Computed values

r2SCAN predicts that Al2(HPO4)(H2PO4)(PO4) (P1, #1) has a V/N of 13.5 Å3/atom.
PBE predicts that BaCuVS4 (Ama2) has a V/N of 24.8 Å3/atom.
r²SCAN+rVV10 gives KH2AsO4 (Cc, #9) a V/N of 12.7 Å3/atom.
r²SCANh gives melilite-type Sr2ZnGe2O7 a V/N of 14.7 Å3/atom. Measurements on Sr2ZnGe2O7 (P-421m) find a volume of 14.75 Å³/atom (diffraction).
r2SCAN predicts that Zr6FeSb2 (P-62m, #189) (spin-unpolarized) has a V/N of 21.3 Å3/atom.
r2SCAN gives BeCO3 (P4122, #91) a V/N of 10.1 Å3/atom.
r2SCAN gives AcMnPO (P4/nmm) a V/N of 19.6 Å3/atom.
r2SCAN gives quaternary Heusler MnCoNiSn (F-43m, #216) a V/N of 13.8 Å3/atom.
r²SCAN+U predicts that LiFe4VO8 (C2/m, #12) has a V/N of 10.3 Å3/atom.
r²SCAN+U predicts that Ba3Ni2Tc2O12 (P-4m2, #115) has a V/N of 13.2 Å3/atom.
r²SCAN+U gives LiCoNbO4 (Imma, #74) a V/N of 11.3 Å3/atom.
HSEsol predicts that Hg3S2I2 (Imma) has a V/N of 31.5 Å3/atom.
HSEsol predicts that Mg3TeSe2 (R3m, #160) has a V/N of 28.1 Å3/atom.
r2SCAN predicts that CsAu (P213, #198) has a V/N of 40.8 Å3/atom. In experiments on CsAu (Pm-3m), the volume is 38.60 Å³/atom (293 K, diffraction).
r2SCAN gives RbAlW2O8 (P-3m1, #164) a V/N of 16.8 Å3/atom.
r2SCAN predicts that Sc6BeSbP (P-6) has a V/N of 20.6 Å3/atom.